With SevenNet-l3i5 (machine-learned potential), we obtain for Ge2Si5 (C2/m) a volume of 21.3 Å³/atom.
Calculations on O2S7W3 (Cmmm) with PET-MAD-S 1.6 (machine-learned potential) yield a volume of 24.3 Å³/atom.
Calculations on B4CO4 (I-4) with r2SCAN meta-GGA yield a volume of 6.7 Å³/atom.
With EAM (force field), we obtain for Ag2Al3 (R-3m) (remark: doubtful: it relaxed to a cell whose proportions differ from the given one's by over 8%) a volume of 16.6 Å³/atom.
Calculations on CoNi4Pt (Cmmm) with DFT (PBEsol) yield a volume of 11.3 Å³/atom.
Calculations on BaYBi (I4/mmm) with optB88-vdW yield a volume of 37.2 Å³/atom.
Calculations on FeOsP2 (Pmc21) with r2SCAN meta-GGA yield a volume of 12.4 Å³/atom.
With PET-OMat-S+D3(BJ) (machine-learned potential), we obtain for ZrBr2I2 (C2/c) a volume of 36.1 Å³/atom.
Calculations on MnBeSe2 (P-4m2) with SevenNet-l3i5 (machine-learned potential) yield a volume of 21.7 Å³/atom.
Calculations on O8Pd3Zn2 (C2/m) with r2SCAN meta-GGA yield a volume of 11.2 Å³/atom.
With optPBE-vdW, we obtain for CuInSe2 (P-4m2) a volume of 25.9 Å³/atom. As measured, CuInSe2 (I-42d) has a volume of 24.26 Å³/atom (diffraction).
With r2SCAN meta-GGA, we obtain for Pb3SSeTe (C2/m) a volume of 30.2 Å³/atom.
With r2SCAN meta-GGA, we obtain for CdGeK2S3Se (Cm) a volume of 25.5 Å³/atom.
With HSE06 hybrid DFT, we obtain for CdI6InRb (P312) a volume of 46.8 Å³/atom.
Calculations on IrS4Sn (C2/m) with rVV10 yield a volume of 21.2 Å³/atom.
Calculations on GaLaZn2 (Pmma) with SevenNet-0 (machine-learned potential) yield a volume of 20.6 Å³/atom.
With mBEEF, we obtain for HKS (R3m) a volume of 24.0 Å³/atom.
With PBE0-1/3, we obtain for In2MgSe2Te2 (C2) a volume of 32.3 Å³/atom.
With PET-OMAD-S+D3(BJ) (machine-learned potential), we obtain for BiSe2 (C2/m) a volume of 24.9 Å³/atom.
With Stillinger-Weber (force field), we obtain for ZnCdHg4S2Se4 (Cm) a volume of 26.1 Å³/atom.
With r2SCAN meta-GGA, we obtain for Mo4V (C2/m) a volume of 15.1 Å³/atom.
Calculations on AlIn2NP2 (Imm2) with HSE06 hybrid DFT yield a volume of 19.7 Å³/atom.
With r2SCAN meta-GGA, we obtain for Au8TaZr (Cmmm) a volume of 18.0 Å³/atom.
Calculations on IrLa4Zn3 (Fmmm) with PET-OMat-S (machine-learned potential) yield a volume of 25.8 Å³/atom.